DFT results

monoclinic SrAg₃In₉ in C2/m by r2SCAN → stiffness coefficient c11 65.3 GPa, stiffness coefficient c12 42.9 GPa, stiffness coefficient c13 43.0 GPa, stiffness coefficient c22 55.0 GPa, stiffness coefficient c23 47.4 GPa, stiffness coefficient c33 71.9 GPa
trigonal Ba₃CePu₂O₉ in P3̄m1 by r2SCAN → unsigned on-site spin magnetic moment (Pu, w/ SOC) 3.31 Bohr magnetons
monoclinic CsLiPbBr₄ in P2₁/m by r2SCAN+rVV10 → unsigned quadrupole coupling constant (QCC) of Li 0.026 MHz, highest nuclear quadrupole resonance frequency of lithium 0.013 MHz, principal component of the electric field gradient at the lead site -14.3 ×10²¹ V/m², EFG asymmetry parameter η at the Pb site 0.99
rhombohedral K₄ZnP₂ in R3̄m by r2SCAN+rVV10 → energy above the hull (EAH) 0.0 meV per atom, cohesive energy per atom 2.30 eV atom⁻¹, density ρ 2.01 g cm⁻³
NaLiZn3O4 in Cm by r2SCAN → valence-band separation Ev1 − Ev2 0.00 eV
monoclinic C₁₄H₈ClCuN₄ in P2/c by r2SCAN+rVV10 → electron effective mass 5.30 m_e
Ba2InRuO6 in P-3m1 by r2SCAN → Curie–Weiss θ -127 K
monoclinic RbNpN₂ in C2/m by r2SCAN → effective density of states for holes at T = 300 K 1.8e+20 cm^-3, separation of the two highest valence bands in the VBM spin channel 0.35 eV, splitting between the highest spin-up and highest spin-down valence states 0.53 eV
triclinic C₁₈H₁₆N₂ in P1̄ by r2SCAN+rVV10 → a-axis hole effective mass 1.6 m_e
orthorhombic Ba₂Ta₂O₇ in Imma by r2SCAN → shear modulus 88.1 GPa, Young's modulus E 222 GPa, lateral contraction ratio ν 0.26, density ρ 7.62 g cm⁻³, bulk modulus of elasticity 155 GPa, universal anisotropy factor AU 0.20
rhombohedral MnPd₄Al₃ in R3̄m by r2SCAN → volume scaling exponent of the magnetic moment 0.27, bulk modulus of elasticity 160 GPa
tetragonal Nb₃WMo₄ in P4/mmm by r2SCAN → perceptual lightness L* 79, color coordinate a* 3, CIELAB b* -3, colour coordinate C* (CIELAB) 4
Sr3Mg2Al7 in R-3m by r2SCAN → plasma energy 4.65 eV, vF,rms 7.17 ×10⁵ m/s, ρ0 × λ 17.0 ×10⁻¹⁶ Ω m², smallest principal plasma frequency 3.87 eV, Drude plasma energy (maximum over directions) 5.00 eV, ρ0λ along the best axis 14.7 ×10⁻¹⁶ Ω m²
monoclinic Y₂Cr₄Ge₃C₃ in C2/c by r2SCAN → mean Bader charge on yttrium atoms 1.70 e, mean Bader charge on chromium atoms 1.05 e, mean Bader charge on germanium atoms -0.83 e, mean Bader charge on carbon atoms -1.70 e
rhombohedral BiMg₂InO₆ in R3 by r2SCAN → unsigned quadrupole coupling constant (QCC) of In 110 MHz, highest nuclear quadrupole resonance frequency of indium 18.4 MHz
tetragonal HgCoCl₄ in P4̄2c by r2SCAN+U+rVV10 → mean Bader charge on mercury atoms 0.90 e, mean Bader charge on cobalt atoms 1.23 e, mean Bader charge on chlorine atoms -0.53 e
CaCo2GeSi in I4mm by r2SCAN → formation energy per atom -0.47 eV atom⁻¹
rhombohedral LiVF₃ in R3c by r2SCAN + spin-orbit coupling → m_orb(V) for M ∥ c -0.026 Bohr magnetons, V orbital moment for magnetization along the a axis -0.025 Bohr magnetons
monoclinic CaAu₆Sb₂ in C2/m by r2SCAN → maximum ρλ over the transport axes 26.9 ×10⁻¹⁶ Ω m²
orthorhombic TaNb₁₂Bi₃ in Pmmm by r2SCAN → mean interband ε″ (800–2500 nm) 60
tetragonal Ti₂Pd₉Zn in P4/mmm by r2SCAN → cell volume per atom 14.7 Å3/atom
orthorhombic La₂Ni₂Rh in Immm by r2SCAN → principal component of the electric field gradient at the lanthanum site 8.13 ×10²¹ V/m², EFG asymmetry parameter η at the La site 0.32, unsigned quadrupole coupling constant (QCC) of La 40.5 MHz, highest nuclear quadrupole resonance frequency of lanthanum 8.59 MHz, principal component of the electric field gradient at the nickel site 6.28 ×10²¹ V/m², EFG asymmetry parameter η at the Ni site 0.01
YIrSbO in P4/nmm by r2SCAN → free-carrier plasma energy without interband screening 3.27 eV, minimum principal-axis bare plasma energy ħω_p,min 0.97 eV, lowest plasmon excitation energy 14.96 eV, interband transition threshold 0.71 eV, opaque-surface solar absorptance α_sol 60 %, luminous transmittance T_lum for a 10 nm thin film 33 %
hexagonal TaMnGe in P6̄2m by r2SCAN → plasma energy 2.37 eV, vF,rms 2.87 ×10⁵ m/s, ρ0 × λ 26.5 ×10⁻¹⁶ Ω m², smallest principal plasma frequency 2.36 eV, Drude plasma energy (maximum over directions) 2.38 eV, ρ0λ along the best axis 26.0 ×10⁻¹⁶ Ω m²
orthorhombic NiSO₄ in Pmn2₁ by r2SCAN+U shifted to the HSE06 gap → direct-transition absorption onset at α = 1 × 10⁴ cm⁻¹ 5.38 eV, theoretical optical absorption onset relative to Eg 0.10 eV, direct-transition absorption onset at α = 10 × 10⁴ cm⁻¹ 5.55 eV, optical absorption coefficient for vertical transitions at a wavelength of 589 nm 0.00 per μm, maximum theoretical PV efficiency for a 0.5-micrometer-thick absorber (direct absorption only) 0.0 %
orthorhombic TiTa₄B₆ in Cmmm by r2SCAN → mean Bader charge on titanium atoms 1.54 e, mean Bader charge on tantalum atoms 1.14 e, mean Bader charge on boron atoms -1.02 e
NaCuPO4 in P21/c by r2SCAN+U → energy above the hull (EAH) 0.0 meV per atom, density ρ 3.94 g cm⁻³
rhombohedral BiScCr₂O₆ in R3 by r2SCAN+U → unsigned on-site spin magnetic moment (Cr, w/ SOC) 2.42 Bohr magnetons
triclinic TiCl₃ in P1̄ by r2SCAN+U+rVV10 → cell volume per atom 24.1 Å3/atom [expt.: TiCl3 (R-3): volume = 24.04 Å³/atom (diffraction)]
Al(SO4)(OH) in C2/c by r2SCAN → electron effective mass 0.50 m_e
orthorhombic CrPd₅Cu₂ in Pbam by r2SCAN → magnetization M 0.40 Bohr magnetons per atom
monoclinic CsBiMgSe₃ in P2₁/m by r2SCAN shifted to the HSE06 gap + spin-orbit coupling → n at 589 nm along the indicatrix axis 8° from the crystallographic c axis 2.82, refractive index n for 589 nm light polarised nearly normal to the b–c plane 3.44, nb(589 nm) 4.01